{"compound": "Zn4Pd5Li", "space_group": "P4/mmm", "method": "r2SCAN meta-GGA", "mean atomic volume [A^3/atom]": 13.7}
{"compound": "MoP3S2", "space_group": "P2/m", "method": "r2SCAN+rVV10", "mean atomic volume [A^3/atom]": 20.2}
{"compound": "NbFeCo", "space_group": "Cmcm", "method": "r2SCAN meta-GGA", "mean atomic volume [A^3/atom]": 13.5}
{"compound": "Cs2PoF6", "space_group": "Fm-3m", "method": "r2SCAN meta-GGA", "mean atomic volume [A^3/atom]": 22.9}
{"compound": "BaPO3", "space_group": "P21/c", "method": "DFT (PBE)", "mean atomic volume [A^3/atom]": 18.3}
{"compound": "HfCaRbF7", "space_group": "Cmcm", "method": "HSE06 hybrid DFT", "mean atomic volume [A^3/atom]": 16.6}
{"compound": "TiCoBe4", "space_group": "Cmmm", "method": "r2SCAN meta-GGA", "mean atomic volume [A^3/atom]": 9.8}
{"compound": "Mo2WRbS3", "space_group": "Pm", "method": "r2SCAN+rVV10", "mean atomic volume [A^3/atom]": 21.9}
{"compound": "SnPtLu", "space_group": "P-62m", "method": "r2SCAN+rVV10", "mean atomic volume [A^3/atom]": 20.5}
{"compound": "TiEu2BaO5", "space_group": "Immm", "method": "r2SCAN meta-GGA", "mean atomic volume [A^3/atom]": 14.8}
{"compound": "SrCu2GeSe4", "space_group": "Ama2", "method": "r2SCAN meta-GGA", "mean atomic volume [A^3/atom]": 23.9}
{"compound": "ZnFeMn2N", "space_group": "P4/mmm", "method": "r2SCAN meta-GGA", "mean atomic volume [A^3/atom]": 11.9}
{"compound": "LaTh2O4N", "space_group": "Cm", "method": "r2SCAN meta-GGA", "mean atomic volume [A^3/atom]": 17.1}
{"compound": "ZnMn3N", "space_group": "Pm-3m", "method": "DFT (PBE)", "mean atomic volume [A^3/atom]": 11.2, "experimental value": "volume = 11.88 Å³/atom (diffraction)"}
{"compound": "Cs2CeCl6 (cesium hexachlorocerate(IV))", "space_group": "P-3m1", "method": "r2SCAN meta-GGA", "mean atomic volume [A^3/atom]": 33.3, "experimental value": "volume = 32.48 Å³/atom (diffraction)"}
{"compound": "Fe2BaP2", "space_group": "I4/mmm", "method": "r2SCAN meta-GGA", "mean atomic volume [A^3/atom]": 19.3, "experimental value": "volume = 18.35 Å³/atom (diffraction)"}
{"compound": "Na4B2O3Te2", "space_group": "P321", "method": "DFT (PBE)", "mean atomic volume [A^3/atom]": 19.5}
{"compound": "ReCsO2F4", "space_group": "Cm", "method": "r2SCAN+rVV10", "mean atomic volume [A^3/atom]": 17.6}
{"compound": "Li2CrO4 (lithium chromate)", "space_group": "I-42d", "method": "r2SCAN meta-GGA", "mean atomic volume [A^3/atom]": 11.5, "experimental value": "Li2CrO4 (R-3): volume = 12.68 Å³/atom (diffraction)"}
{"compound": "Sc2S3 (scandium sesquisulfide)", "space_group": "R3", "system": "non-spin-polarized", "method": "r2SCAN meta-GGA", "mean atomic volume [A^3/atom]": 21.6}
{"compound": "AlKICl3", "space_group": "Pnma", "method": "r2SCAN meta-GGA", "mean atomic volume [A^3/atom]": 33.4}
{"compound": "CoSiSe", "space_group": "P21/c", "method": "r2SCAN meta-GGA", "mean atomic volume [A^3/atom]": 14.8}
{"compound": "ReWB", "space_group": "Fddd", "method": "r2SCAN meta-GGA", "mean atomic volume [A^3/atom]": 11.8}
{"compound": "CrMn2Cl6", "space_group": "Pnnm", "method": "r2SCAN+U", "mean atomic volume [A^3/atom]": 22.7}